DFT results

lanthanum gallium oxide (space group I4/mcm) by HSE06 => calculated smallest valence-to-conduction band gap at the same k-point 5.100 eV [experiment: LaGaO3 (Pnma): band gap = 4.4 eV]
magnesium metagermanate (space group C2/m), -0.75% uniaxial strain along [100] by HSE06@PBE => calculated smallest valence-to-conduction band gap at the same k-point 4.480 eV [experiment: unstrained MgGeO3 (Pbca): optical gap = 5.68 eV (polycrystal, 295 K, diffuse reflectance)]
lithium chloride (space group F4̄3m) by GW (G₀W₀@PBE) => calculated smallest valence-to-conduction band gap at the same k-point 8.927 eV [experiment: LiCl (NaCl structure, Fm-3m): band gap = 9.4 eV]
θ-aluminum(III) oxide, +1% biaxial strain in the (001) plane by HSE06@PBE => calculated smallest valence-to-conduction band gap at the same k-point 6.607 eV [experiment: unstrained Al2O3 (hR10, R-3c): band gap = 8.7 eV (ceramic, >99% purity)]
Be3CS (space group P3m1) by HSE06@PBE => calculated smallest valence-to-conduction band gap at the same k-point 2.882 eV
Ag₂Bi₂Se₃S (space group Imm2), on the lattice of Na2Bi2Se3S by LDA (remark: doubtful: the gap is so narrow that the bands may be crossed or inverted) => calculated smallest valence-to-conduction band gap at the same k-point 0.106 eV
In4GaP5 (space group Cm), +3% biaxial strain in the (010) plane by LDA => calculated smallest valence-to-conduction band gap at the same k-point 0.241 eV [experiment: unstrained Ga0.2In0.8P (alloy, F-43m): band gap = 1.54 eV (single crystal, 300 K, direct, absorption)]
KBiTi₂O₆ (space group Pmm2) by PBEsol => calculated smallest valence-to-conduction band gap at the same k-point 2.890 eV [experiment: K0.5Bi0.5TiO3 (alloy, P4mm): optical gap = 3.01 eV (ceramic, direct-gap Tauc plot, UV-visible Tauc plot)]
InAl₅N₆ (space group P3m1), on the lattice of InGa5N6 by TPSS => calculated smallest valence-to-conduction band gap at the same k-point 1.111 eV
Na3ScI6 (space group Fm-3m), at 4.5 GPa by PBEsol => calculated smallest valence-to-conduction band gap at the same k-point 1.919 eV
PbGe₄Se₃Te₂ (space group R3m), +1.2% biaxial strain in the (0001) plane by optB88-vdW => calculated smallest valence-to-conduction band gap at the same k-point 0.785 eV
Sc₂InN₃ (space group I4/mmm) by LDA => calculated smallest valence-to-conduction band gap at the same k-point 0.443 eV